Lu4Ru7Ge6 (Im-3m): calculated and measured properties

Lattice constant a: calculated: r2SCAN 8.239 Å | experiment: 8.256 Å (U4Re7Si6 type); 8.239 Å (diffraction)
Volume: calculated: PBE 16.78 Å³/atom; r2SCAN 16.45 Å³/atom | experiment: 16.45 Å³/atom (diffraction)